First-principles data

We ran DFT (PBE) on Ti3GeO8 (space group Pm) and found that its volume is 16 Å3/atom.

We ran DFT (PBEsol) on GeSiO4 (space group C2221) (+1% uniaxial strain along [001]) and found that its distance from germanium to the furthest atom in its first coordination sphere is 1.761 Å and its mean lateral strain ε_lat is -0.075 %.

We ran DFT (PBEsol) on rhombohedral BaNb3O6 (space group R3m, No. 160) (-1% uniaxial strain parallel to [0001]) and found that its mean lateral strain ε_lat is 0.133 %.

We ran DFT (PBEsol) on rhombohedral Hf2Nb3N5 (space group R-3m, No. 166) and found that its formation energy from the elements is -1.5 eV per atom.

We ran DFT (PBE) on tetragonal LiNiSi4 (space group I4/mcm, No. 140) and found that its largest on-site spin moment is 0.000 Bohr magnetons.

We ran rigid-ion Morse (force field) on rutile SnO2 (space group P42/mnm) (+3.6% biaxial strain in the (001) plane, other dimensions held) (remark: without LO-TO splitting) and found that its highest optical phonon frequency at Γ is 761 cm⁻¹. In the lab, unstrained SnO2 (rutile, P42/mnm) shows a highest zone-centre phonon of 776 cm⁻¹ (single crystal, B2g, Raman).

We ran DFT (PBE) on orthorhombic BaSnRu2O6 (space group Imm2, No. 44) and found that its magnetic moment is 0.2 μ_B/atom.

When rhombohedral In3ScO6 (space group R32, No. 155) is calculated with SCAN (remark: doubtful: it includes the strain energy of another functional's geometry), the energy relative to the R3 ordering is -0.458 meV atom⁻¹.

When VW (space group Cmmm) (+2% biaxial strain in the (001) plane, other dimensions held) is calculated with r2SCAN meta-GGA (remark: doubtful: it includes the strain energy of another functional's geometry), the strain energy is -0.093 meV atom⁻¹.

When zabuyelite (Li2CO3) (+1.6% equibiaxial strain in (001)) is calculated with DFT (PBEsol), the lattice constant a is 8.488 Å, the b-axis lattice constant is 5.070 Å, the c-axis lattice parameter is 6.092 Å, the density is 2.099 g/cm3, the average nearest-neighbor distance is 1.500 Å and the shortest O–neighbor distance in the first coordination shell is 1.284 Å. Measurements on Li2CO3 (C2/c) find a = 8.345, b = 4.975, c = 6.16 Å (4 K, neutron powder diffraction, on the paper's own axes). Measurements on unstrained Li2CO3 (C2/c) find a density of 2.111 g/cm³ (given as specific gravity).

We ran PET-OMat-S (machine-learned potential) on hexagonal PbSi2C3 (space group P63mc, No. 186) (+1.5% equibiaxial strain in (11-20)) and found that its volume is 13 Å3/atom.

We ran DFT (PBEsol) on tetragonal TiAl (space group P4/nmm, No. 129) (-1.5% uniaxial strain parallel to [100]) and found that its lowest zone-center optical phonon frequency (negative if imaginary) is 94.91 cm⁻¹.

We ran DFT (PBEsol) on face-centered cubic Pd (-2% equibiaxial strain in (001)) and found that its density is 12.29 g/cm3, its average nearest-neighbor distance is 2.685 Å, its shortest Pd–neighbor distance in the first coordination shell is 2.685 Å, its distance from palladium to the furthest atom in its first coordination sphere is 2.754 Å and its out-of-plane strain normal to (001) is 2.949 %. In experiments on unstrained Pd (Fm-3m), the density is 12 g/cm³ (near STP).

When cubic PbZr3O4F6 (space group Fm-3m, No. 225) (under 8 GPa) is calculated with DFT (PBEsol) (remark: without LO-TO splitting), the highest optical phonon frequency at Γ is 680 cm⁻¹.

We ran DFT-LDA on InAlSb2 (space group P-4m2) (at 4 GPa) and found that its volume strain εV is -6.356 %.

When rhombohedral ScBi2GaO6 (space group R-3, No. 148) is calculated with MACE-MPA-0 (machine-learned potential), the volume is 13 Å3/atom.

We ran DFT (PBE) on body-centered cubic Ag and found that its volume is 18 Å3/atom. Experiment gives Ag (Fm-3m) a volume of 17.05 Å³/atom (293 K, diffraction).

We ran HSE06 hybrid DFT on A-type La2O3 (-2.4% (0001) biaxial strain, out-of-plane dimension fixed) and found that its calculated energy gap is 5.3 eV. In experiments on unstrained La2O3 (P-3m1), the band gap is 5.5 eV.

When rhombohedral In7PAs6 (space group R3, No. 146) is calculated with GFN1-xTB (tight binding) (remark: without LO-TO splitting), the highest optical phonon frequency at Γ is 326 cm⁻¹.

When hexagonal Ti2VC2Si (space group P63mc, No. 186) is calculated with PET-MAD-S 1.6 (machine-learned potential), the bulk modulus K is 183 GPa.

When cubic In4Sb3P (space group P-43m, No. 215) (lattice parameters set to In4As3P values) is calculated with MACE-MPA-0 (machine-learned potential), the G_Hill is 11.67 GPa, the E_VRH is 33.46 GPa, the second-order elastic constant C11 is 91.94 GPa, the second-order elastic constant C12 is 79.49 GPa, the second-order elastic constant C44 is 17.76 GPa and the polycrystalline Poisson's ratio ν (Hill average) is 0.433.

We ran MACE-MPA-0 (machine-learned potential) on CdAlGaS4 (space group I-4) (-3% biaxial strain in the (110) plane, other dimensions held) and found that its strain energy is 13.82 meV atom⁻¹ and its mean in-plane stress σ∥ (positive = tensile) is -3.361 GPa.

When ScInN2 (space group C2/m) (-1.6% biaxial strain in the (001) plane) is calculated with DFT (PBEsol), the distance from scandium to the furthest atom in its first coordination sphere is 2.304 Å and the out-of-plane strain normal to (001) is 1.040 %.

We ran SevenNet-0 (machine-learned potential) on rhombohedral TiMoCN (space group R3m, No. 160) and found that its volume is 10 Å3/atom.